Calculated properties

We ran evGW0 on zinc-blende GaP (F-43m) and found that its theoretical bandgap is 2.48 eV. Experimentally, it has a band gap of 2.24 eV (sphalerite, 298 K).

When YPt2Si2 (I4/mmm) is calculated with r2SCAN+rVV10, the theoretical bandgap is 0.00 eV. Experiment gives YPt2Si2 (P4/nmm) a band gap of 0 eV (a metal, no gap).

When Cd1 Ge1 Li2 Te4 (I-42m) is calculated with HSE06, the theoretical bandgap is 1.52 eV.

We ran TASK on Zn2OSe (I-42d) and found that its theoretical bandgap is 1.95 eV.

We ran HSE06 on chalcopyrite BeSnAs2 and found that its theoretical bandgap is 1.32 eV.

We ran an optimally tuned hybrid with spin-orbit coupling on Ag1 F1 Hg1 S1 (Pmma) and found that its theoretical bandgap is 2.09 eV.

We ran DD-r2SCANH with spin-orbit coupling on Al2 Ca1 N6 Si2 Sr1 (P1) and found that its theoretical bandgap is 5.46 eV.

We ran DD-RSH-CAM with spin-orbit coupling on CuAlSeS (I212121) and found that its theoretical bandgap is 3.32 eV.

We ran HSE06 on the sodium strontium niobium oxide NaSr3NbO6 (R-3c) and found that its theoretical bandgap is 4.95 eV.

When CoAs2O6 (P-31m) is calculated with HSE06, the theoretical bandgap is 4.00 eV.

When Lu2O2(O2) (C2/m) is calculated with DD-RSH-CAM with spin-orbit coupling, the theoretical bandgap is 7.50 eV.

When Ca2LaRh (Pnma) is calculated with r2SCAN, the theoretical bandgap is 0.00 eV.

When Sb2OS2 (P4/nmm) is calculated with G0W0 with spin-orbit coupling, the theoretical bandgap is 0.23 eV.

We ran r2SCAN on the scandium rhodium carbide Sc3RhC4 (C2/m) and found that its theoretical bandgap is 0.00 eV.

When Ba3Ga4O9 (P-1) is calculated with r2SCAN0, the theoretical bandgap is 5.79 eV.

When the silver magnesium aluminum telluride AgMgAlTe3 (Cm) is calculated with r2SCAN+rVV10, the theoretical bandgap is 1.22 eV.

When beta-CrPO4 is calculated with r2SCAN+U, the theoretical bandgap is 2.48 eV.

When Aurivillius-phase BaBi2Nb2O9 is calculated with HSE06, the theoretical bandgap is 2.87 eV. Measurements on it find a band gap of 3.2 eV (powder, UV-visible absorption).

We ran rev-vdW-DF2 on HfCu intermetallic (Cmcm) and found that its theoretical bandgap is 0.00 eV.

We ran HSE06 on cubic perovskite KTaO3 and found that its theoretical bandgap is 3.59 eV. Experimentally, it has a band gap of 3.5 eV (perovskite).

When Cd3Ga2Ge3O12 (Ia-3d) is calculated with TASK, the theoretical bandgap is 3.66 eV.

We ran DD-r2SCANH with spin-orbit coupling on Ge2 O6 Ti1 (P42/mnm) and found that its theoretical bandgap is 3.94 eV.

We ran HSE06 on Li2 O6 Te1 Ti1 (Pnn2) and found that its theoretical bandgap is 4.24 eV. In the lab, it shows a band gap of 3.67 eV.

When ZrMo2O8 (Pmn21) is calculated with HSE06, the theoretical bandgap is 4.63 eV.

We ran r2SCAN on Heusler CuAuZn2 (Fm-3m) and found that its theoretical bandgap is 0.00 eV.

We ran r2SCANh on ordered Hg0.5Cd0.5O (C2/m) and found that its theoretical bandgap is 1.78 eV.

When the yttrium scandium oxide YSc3O6 (P21/m) is calculated with G0W0 with spin-orbit coupling, the theoretical bandgap is 4.91 eV.

We ran r2SCAN on the scandium nickel silicide Sc3Ni2Si3 (Cmcm) and found that its theoretical bandgap is 0.00 eV.

When Si is calculated with DD-r2SCANH, the theoretical bandgap is 1.13 eV. In the lab, it shows a band gap of 1.12 eV (cubic, 298 K).

When La2MgAl3 intermetallic (R-3m) is calculated with r2SCAN, the theoretical bandgap is 0.00 eV.

We ran r2SCAN on Y3Zr2Sb3 (P4/mmm) and found that its theoretical bandgap is 0.00 eV.

When LuAP (LuAlO3) is calculated with r2SCAN+rVV10, the theoretical bandgap is 6.80 eV.